Computed values

We ran GGA-PBEsol on ZnTe (F-43m) (+1% biaxial strain in the (111) plane, other dimensions held) and found that its calculated band gap is 1.13 eV. As measured, unstrained ZnTe (cubic, F-43m) has a band gap of 2.26 eV (300 K).
We ran PBEsol+SOC on WMo2 (#139) and found that its calculated band gap is 0.00 eV.
When wurtzite CdTe (P63mc) (at 3 GPa) is calculated with GGA-PBEsol, the calculated band gap is 0.87 eV. Experimentally, CdTe (P63mc) has a band gap of 1.47 eV (film, UV-Vis absorption).
We ran HSE on ZrPtSi (#216) and found that its calculated band gap is 1.81 eV.
We ran LDA on Sc2GaN3 (#164) and found that its calculated band gap is 0.69 eV.
When wurtzite CdS is calculated with revPBE+D3(BJ), the calculated band gap is 1.32 eV. In experiments on it, the band gap is 2.41 eV (wurtzite, 300 K).
When Heusler ScCu2In (Fm-3m) is calculated with LDA (VWN), the calculated band gap is 0.00 eV.
When ordered Ge0.5Si0.5C (#160) (+3% (0001) biaxial strain) is calculated with GFN1-xTB (tight binding), the calculated band gap is 0.95 eV.
When SrS (Fm-3m) (on the lattice of BaS) is calculated with HSE, the calculated band gap is 3.69 eV. When unstrained SrS (Fm-3m) is measured, the band gap is 4.32 eV (an indirect gap, at an unstated temperature).
We ran PBE0@PBE on BeZnS2 (P3m1) (+2% uniaxial strain along [0001]) and found that its calculated band gap is 4.84 eV.
We ran PBE+D3(BJ) on InAl2P2As (I-4m2) (+3% biaxial strain in the (001) plane, other dimensions held) and found that its calculated band gap is 1.44 eV.
When YAlN2 (#156) is calculated with GGA-PBE, the calculated band gap is 1.80 eV.
We ran PBE+D4 on B2 MgAg (Pm-3m) (at 5 GPa) and found that its calculated band gap is 0.00 eV. Experimentally, MgAg (Pm-3m) at ambient pressure has a band gap of 0 eV (metallic, no gap).
When Na2Te (#225) is calculated with GGA-PBE, the calculated band gap is 1.86 eV.
We ran B3LYP on InAl2As3 (#119) (in the InAl2Sb3 lattice) and found that its calculated band gap is 0.46 eV.
When Cr3Sn (#223) is calculated with r²SCAN, the calculated band gap is 0.00 eV.